First-principles data

Experiment gives SnTe (cubic, Fm-3m) an electron affinity of 4.5 eV (298 K).
Q: What does HSE06@PBE give for the NaCl-type tin telluride (110) surface (13.6 Å thick film)?
A: The electron affinity is 3.85 eV.

Task: estimate the HSE06 result for a film with its surfaces parallel to the (110) planes of KCl (potassium chloride) (~8 Å thick, outermost K replaced by Rb).
Answer: electron affinity 0.93 eV

Q: What does revPBE+D3(BJ) give for a two-dimensional crystal of ordered BiSbSe0.5TeS1.5?
A: The electron affinity is 4.82 eV.

Task: estimate the HSE06@PBE result for a two-dimensional crystal of ordered Hf0.75Zr0.25Se2 (P2/m) (2-layer).
Answer: electron affinity 4.75 eV

Task: estimate the PBEsol result for the (010) surface of BaGa2As2 (P21/c) (19.7 Å film).
Answer: electron affinity 2.69 eV

Task: estimate the PBE result for the (0001) surface of β-Sn3N4 (P63/m) (6.9 Å film).
Answer: electron affinity 5.10 eV

Task: estimate the rev-vdW-DF2 result for the Ge3Si2Sn (100) surface (Pmn2_1) (hydrogen-terminated film, 4.1 Å thick).
Answer: electron affinity 3.20 eV

Measurements on ZnS (zincblende, F-43m) find an electron affinity of 3.9 eV.
Task: estimate the revPBE+D3 result for the wurtzite zinc sulfide (10-10) surface (P6_3mc) (13.0 Å thick film).
Answer: electron affinity 3.27 eV

Task: estimate the PBE result for the ordered Sn0.2Ge0.8S0.2Te0.8 (010) surface (Cm) (6.3 Å thick film).
Answer: electron affinity 4.24 eV

Q: What does AM05 give for the ClFLi2 (110) surface (P4/mmm) (16.5 Å thick film)?
A: The electron affinity is 0.83 eV.

Task: estimate the revPBE result for a sheet of Ga3Te2S.
Answer: electron affinity 3.38 eV

In the lab, GaSb (F-43m) shows an electron affinity of 4.06 eV (approximate value).
Task: estimate the LDA result for the 2H-gallium antimonide (11-20) surface (12.8 Å thick film).
Answer: electron affinity 4.15 eV

Q: What does HSE06+D3(BJ) give for the cubic silver oxide (111) surface (Pn-3m) (5.4 Å thick film)?
A: The electron affinity is 4.19 eV.

Measurements on WS2 (R3m) find an electron affinity of 3.62 eV (film, 1 layer, inverse photoemission with UPS).
Q: What does r²SCAN give for a sheet of WS2 (P63/mmc) (1 layer)?
A: The electron affinity is 3.85 eV.

Q: What does r²SCAN give for a (010)-oriented surface of Ge2Sb2Te5 (GST) (Cm) (12.0 Å thick film)?
A: The electron affinity is 4.05 eV.

Q: What does PBE give for the (100) surface of SnGeO4 (Pmn21) (6.2 Å film)?
A: The electron affinity is 6.36 eV.

Task: estimate the HSE06@PBE result for the (010) surface of Na5LiC6 (Imm2) (12.1 Å film).
Answer: electron affinity 0.96 eV

Experimentally, CdS (P63mc) has an electron affinity of 4.5 eV (n-type).
Q: What does HSE06@PBE give for the zincblende cadmium sulfide (110) surface (F-43m) (12.6 Å thick film)?
A: The electron affinity is 4.32 eV.

Q: What does PBEsol give for the GeSi5 (11-20) surface (P3m1) (hydrogen-terminated film, 5.8 Å thick)?
A: The electron affinity is 3.39 eV.

Q: What does PBEsol give for the GeSi3Sn2 (11-20) surface (P3m1) (hydrogen-terminated film, 6.1 Å thick)?
A: The electron affinity is 3.45 eV.

Task: estimate the r²SCAN result for a (010)-oriented surface of ScTaO4 (scandium tantalate) (C2/c) (10.8 Å thick film).
Answer: electron affinity 2.66 eV

Task: estimate the PBE result for the (11-20) surface of BiSb (R3m) (4.4 Å film).
Answer: electron affinity 4.32 eV

Q: What does r²SCAN give for a two-dimensional crystal of GeSb2Se2Te2 (R3m) (2-layer) (remark: doubtful)?
A: The electron affinity is 4.57 eV.

Q: What does PBE give for the Al2As3Ga (010) surface (Imm2) (12.2 Å thick film)?
A: The electron affinity is 4.08 eV.